filled skutterudite NaFe4Sb12: calculated and measured properties

Lattice constant a: calculated: PBEsol 9.074 Å; r2SCAN 9.185 Å; PBE 9.204 Å | expt.: 9.176 Å (skutterudite)
Bulk modulus: calculated: r2SCAN 71 GPa | expt.: 94 GPa (filled skutterudite, 300 K, high-pressure synchrotron powder XRD); 85 GPa (filled skutterudite, compression to 9.5 GPa)
Band gap: calculated: PBE 0.00 eV; r2SCAN+rVV10 0.00 eV; PBEsol 0.00 eV; r2SCAN 0.00 eV | expt.: 0 eV (a metal, no gap)